Simulation summary

r2SCAN meta-GGA run on titanium dihydride (TiH₂) (No. 186) finished: cell volume per atom = 7 A^3/atom; vs experiment: TiH2 (Fm-3m): volume = 7.25 Å³/atom (diffraction)
r²SCAN+rVV10 run on Na2SnS3 (C2/m) finished: cell volume per atom = 21 A^3/atom
r2SCAN meta-GGA run on Au₃Hg₂Bi (No. 160) finished: cell volume per atom = 22 A^3/atom
r2SCAN meta-GGA run on sodium hydride (NaH) (No. 194) finished: cell volume per atom = 16 A^3/atom; vs experiment: NaH (Fm-3m): volume = 14.53 Å³/atom (diffraction)
r²SCAN+D4 run on SbNTeO₇ (No. 5) finished: cell volume per atom = 14 A^3/atom
r2SCAN meta-GGA run on CsRb(OCN)2 (Pma2) finished: cell volume per atom = 20 A^3/atom
r2SCAN meta-GGA run on UHfZr₂N₄ (No. 160) finished: cell volume per atom = 13 A^3/atom
r2SCAN meta-GGA run on LiRhGa₂ (No. 225) finished: cell volume per atom = 14 A^3/atom; vs experiment: volume = 13.55 Å³/atom (diffraction)